- yttrium bismuth oxide (YBiO4) in I41/amd: r2SCAN+D3(BJ)-ATM static permittivity 16
- beryllium magnesium telluride (BeMg3Te4) in Cm, uniaxially strained by -1.5% along [010]: r2SCAN meta-GGA static permittivity 8
- magnesium lanthanum copper phosphide (MgLaCuP2) in P3m1: DFT (PBEsol) (remark: doubtful) static permittivity 22
- O2SSbY in P3m1: DFT (PBEsol) static permittivity 42
- strontium zirconium titanium oxide (Sr2ZrTiO6) in C2/m: DFT (PBEsol) static permittivity 80
- BaCu2S2 in I41/amd, -2% biaxial strain in the (001) plane: r2SCAN meta-GGA static permittivity 12
- lanthanum niobium oxide (LaNbO4) in I41/a, (001) in-plane biaxial strain of +0.8%: r2SCAN meta-GGA static permittivity 17 [expt.: unstrained LaNbO4 (C2/c): static permittivity = 19.3 (powder, microwave dielectric measurement)]
- potassium barium strontium iodide (K2BaSrI6) in R3: r2SCAN meta-GGA static permittivity 6
- K2Lu4NbO12Ta in Cm: DFT (PBEsol) static permittivity 17
- BaCaIn2Al2Te8 in P422, -2% biaxial strain in the (001) plane: DFT (PBEsol) (remark: doubtful) static permittivity 14
- KNa2RbSSe in Imm2: DFT (PBEsol) static permittivity 10
- francium cadmium chloride (FrCdCl3) in Pm-3m, +0.75% shear deformation between [110] and [001]: DFT (PBEsol) static permittivity 11
- CsKScInCl6 in R3: r2SCAN meta-GGA static permittivity 12
- Cd2S2Se3Zn3 in Imm2, (001) in-plane biaxial strain of +0.5%: DFT (PBEsol) (remark: doubtful) static permittivity 10
- Cl6CsSb in R-3, (0001) in-plane biaxial strain of +2.4%: r2SCAN+D3(BJ)-ATM static permittivity 6
- barium strontium magnesium arsenide (BaSrMgAs2) in Cmc21: r2SCAN meta-GGA static permittivity 15